With PET-MAD-S 1.6 (machine-learned potential), we obtain for rhombohedral CdGa₄Sb₄Se (space group No. 160) a minimum optical phonon frequency ω_min at the Γ point (imaginary modes negative) of 30.26 1/cm.
Calculations on hexagonal Ni-Pd compound Ni₇Pd₂ (space group No. 189) with EAM (force field) yield a volume of 12.2 Å3/atom.
Calculations on tetragonal Fe-Rh-Pd compound FeRhPd₂ (space group No. 123) with LDA yield an electronic density of states near the Fermi level (within about 0.2 eV) of 0.997 states/eV per atom, a ⟨vF⟩ of 3.153 10⁵ m/s, a spin polarization near the Fermi level of -7.00 % and a largest atomic spin magnetic moment of 3.063 μ_B.
With evGW0@r²SCAN, we obtain for chalcopyrite zinc silicon phosphide (biaxially strained by -2.4% in the (110) plane) a computed minimum direct band gap of 1.729 eV. As measured, unstrained ZnSiP2 (chalcopyrite, I-42d) has a smallest direct gap of 2.96 eV (298 K, at Gamma).
With r²SCAN+D3(BJ), we obtain for rhombohedral C₃I₃N₃ (space group No. 167) (remark: doubtful) a hole eff. mass (directional harmonic avg.) of 3.058 mₑ.
With PBEsol, we obtain for In2Au2Sn3 (space group I4/mmm) (+1.5% uniaxial strain along [010], other dimensions held) a computed band-gap energy of 0.00 eV.
Calculations on tetragonal carbon dioxide (CO₂) (space group No. 136) (under an applied pressure of 4 GPa) with DD-r²SCANH yield a computed band-gap energy of 11.45 eV.
Calculations on CdSnO2 (space group Pmn21) (+1.5% uniaxial strain along [010]) with rev-vdW-DF2 yield a strain energy per atom of 0.209 meV atom⁻¹ and a uniaxial tensile stress (negative in compression) of 0.480 GPa.
Calculations on rhombohedral AgScSeTe (space group No. 160) with WC (remark: doubtful: the gap is so narrow that the bands may be inverted) yield a hole eff. mass (directional harmonic avg.) of 0.183 mₑ.
Calculations on orthorhombic Hf₂ZrNi₄Si₄ (hafnium zirconium nickel silicide) (space group No. 71) with MACE-MPA-0 (machine-learned potential) (remark: without LO-TO splitting) yield a top zone-centre optical mode of 377 1/cm.
Calculations on InB3N4 (space group Cm) with LDA (remark: doubtful: it includes the strain energy of another functional's geometry) yield an enthalpy of formation of -0.88 eV/atom.
With WC, we obtain for tetragonal LiSr₂AuO₄ (lithium strontium gold oxide) (space group No. 123) (biaxially strained by +1% in the (001) plane) a CBM effective mass of 1.00 mₑ.
With r2SCAN, we obtain for monoclinic K₃Ag₂AuAs₂ (potassium silver gold arsenide) (space group No. 12) (+2.4% (001) biaxial strain, out-of-plane dimension fixed) a CBM effective mass of 0.32 mₑ.
Calculations on tetragonal Ti-Fe-Au compound Ti₄FeAu₃ (space group No. 123) (biaxially strained by -1.5% in the (110) plane) with r2SCAN yield an electronic density of states near the Fermi level (within about 0.2 eV) of 1.061 states/eV per atom, a strain energy per atom of 5.087 meV atom⁻¹ and an average in-plane stress (σxx + σyy)/2 (tensile > 0) of -3.081 GPa.
With r2SCAN, we obtain for monoclinic distrontium iridium tetroxide (Sr₂IrO₄) (space group No. 10) a computed band-gap energy of 0.00 eV. In experiments on Sr2IrO4 (layered perovskite, K2NiF4 type, I41/acd), the band gap is 0.7 eV (77 K, scanning tunnelling spectroscopy).
With r2SCAN, we obtain for tetragonal Mn-Pt-Ni compound MnPtNi₂ (space group No. 123) a minimum optical phonon frequency ω_min at the Γ point (imaginary modes negative) of 157.6 1/cm.
With r2SCAN, we obtain for Sr2Mn3Sb2O2 (space group I4/mmm) (spins alternating (100) planes) a total magnetic moment per atom of 0.00 Bohr magnetons per atom.
Calculations on cubic Cs₂PdF₆ (cesium palladium fluoride) (space group No. 225) with DD-PBE0 yield a computed minimum direct band gap of 7.910 eV.
With MACE-MPA-0 (machine-learned potential), we obtain for In4NPSb2 (space group R3m) (+3% biaxial strain in the (0001) plane) a volume of 29.1 Å3/atom.
With HSE06, we obtain for tetragonal NaLi₂CrO₄ (sodium lithium chromium oxide) (space group No. 121) (under an applied pressure of 10 GPa) a total magnetic moment per atom of 0.12 Bohr magnetons per atom.
Calculations on hexagonal lanthanum oxide (space group No. 164) (sheared by +2.4% between the [0001] and [1-100] axes) with r2SCAN yield a CBM effective mass of 1.30 mₑ.
Calculations on trigonal Ti₃MoSe₈ (titanium molybdenum selenide) (space group No. 164) with HSE06 yield an electronic density of states near the Fermi level (within about 0.4 eV) of 0.253 states/eV per atom.
With r2SCAN, we obtain for KH2PO3Se (space group Cm) (+2.4% shear strain between [100] and [010]) a strain energy per atom of 0.620 meV atom⁻¹ and a shear stress τ of 0.565 GPa.
With PBEsol, we obtain for orthorhombic Ba-Cd-Al compound BaCd₂Al (space group No. 63) a density of 6.130 g/cm^3, an average nearest-neighbour interatomic distance of 3.002 Å, a unit-cell edge length a of 4.949 Å, a b-axis length of 11.53 Å, a c-axis lattice parameter of 7.388 Å and a mean distance between the cadmium site and the 4 closest atoms of 2.943 Å.
With HSE06, we obtain for rhombohedral La-Pd-Cu-Li compound LaPdCuLi (space group No. 160) an electronic density of states near the Fermi level (within about 0.2 eV) of 0.397 states/eV per atom and a ⟨vF⟩ of 5.361 10⁵ m/s.
Calculations on trigonal Co-Pt-Cu compound Co₃Pt₄Cu₅ (space group No. 156) (+0.75% strain applied along the [11-20] axis) with PBEsol yield a volume of 12.7 Å3/atom.
Calculations on orthorhombic Os-Rh-Pt-Ni compound OsRhPtNi (space group No. 47) (biaxially strained by +3.6% in the (010) plane) with MACE-MPA-0 (machine-learned potential) yield a strain energy per atom of 36.96 meV atom⁻¹ and an average in-plane stress (σxx + σyy)/2 (tensile > 0) of 10.75 GPa.
With HSE06, we obtain for monoclinic SrTiP₂O₈ (space group No. 15) a computed minimum direct band gap of 4.533 eV.
With AM05, we obtain for tetragonal Mg-La-Ag compound Mg₃La₄Ag (space group No. 123) a computed band-gap energy of 0.00 eV.
Calculations on monoclinic HgZnSeTe (space group No. 9) with PET-OMAD-S (machine-learned potential) yield a minimum optical phonon frequency ω_min at the Γ point (imaginary modes negative) of 26.83 1/cm.
With r²SCAN+rVV10, we obtain for monoclinic Pb₄AtI₇ (space group No. 8) an enthalpy of formation of -0.99 eV/atom.
Calculations on TaNbNi2Si2 (space group Pmn21) (at 8 GPa) with r2SCAN yield a d_max from Si to its first coordination shell of 2.626 Å and a relative volume change of -3.202 %.